Computed values

- monoclinic double perovskite Sr₂CaMoO₆, potassium dopant on a strontium site, sublattice concentration 1/8: HSEsol (remark: doubtful) theoretical largest spacing between adjacent energy levels near the Fermi level 2.089 eV [observed: undoped Sr2CaMoO6 (P21/c): band gap = 2.7 eV (powder, diffuse reflectance)]
- Rb2K2RhO4 in C2/m: DFT-r2SCAN theoretical largest spacing between adjacent energy levels near the Fermi level 1.164 eV, theoretical HOMO-LUMO energy gap ΔEHL 1.164 eV
- cubic magnesium nitride, ruthenium dopant on a magnesium site, sublattice concentration 1/24: DSH theoretical largest spacing between adjacent energy levels near the Fermi level 1.769 eV, theoretical HOMO-LUMO energy gap ΔEHL 1.769 eV [observed: undoped Mg3N2 (Ia-3): band gap = 2.8 eV]
- KMgAuSe₂ (potassium magnesium gold selenide) in P2/c, neutral interstitial oxygen atom, supercell size: 30 atoms: TM theoretical largest spacing between adjacent energy levels near the Fermi level 2.091 eV, theoretical HOMO-LUMO energy gap ΔEHL 2.091 eV
- Bi₆TeO₁₂ in R3̄, phosphorus dopant on an oxygen site (next to 1 Te), sublattice concentration 1/24: DFT-r2SCAN (remark: doubtful) theoretical largest spacing between adjacent energy levels near the Fermi level 1.107 eV
- Li₂CrCl₄ (lithium chromium chloride) in C2/c: ωB97X (remark: not the ground state; doubtful) theoretical largest spacing between adjacent energy levels near the Fermi level 8.801 eV
- AgAlO2 in P63/mmc, Pt substituting for Al, 12.5% Pt: AM05 theoretical largest spacing between adjacent energy levels near the Fermi level 1.046 eV, theoretical HOMO-LUMO energy gap ΔEHL 0.000 eV [observed: undoped AgAlO2 (orthorhombic β, Pna21): band gap = 2.95 eV]
- Ga₂Al₅N₇ (gallium aluminum nitride) in C2/m, oxygen dopant on a nitrogen site (next to 4 Al and 2 Ga), sublattice concentration 1/21: DFT (LDA) theoretical largest spacing between adjacent energy levels near the Fermi level 2.567 eV, theoretical HOMO-LUMO energy gap ΔEHL 0.000 eV
- TlSe-type InGaTe₂, iodine dopant on a tellurium site, sublattice concentration 1/16: DFT-HSE06 theoretical largest spacing between adjacent energy levels near the Fermi level 0.294 eV, theoretical HOMO-LUMO energy gap ΔEHL 0.000 eV
- zirconium monosulfide in I4₁md, titanium dopant on a zirconium site, sublattice concentration 1/18: HISS+SOC (remark: doubtful: the k-points may have missed a band edge, or a crossing of bands) theoretical largest spacing between adjacent energy levels near the Fermi level 0.417 eV, theoretical HOMO-LUMO energy gap ΔEHL 0.417 eV [observed: undoped ZrS (NaCl type, Fm-3m): band gap = 0 eV (a metal, no gap)]
- K2CdCl4 in C2/m, Se substituting for Cl (next to 2 Cd), 1 in 16: CAM-B3LYP (remark: doubtful) theoretical largest spacing between adjacent energy levels near the Fermi level 5.099 eV
- Zn₆S₅Te in R3, selenium dopant on a sulfur site (site 3 of 3), sublattice concentration 1/20: DFT-PBEsol theoretical largest spacing between adjacent energy levels near the Fermi level 1.598 eV, theoretical HOMO-LUMO energy gap ΔEHL 1.598 eV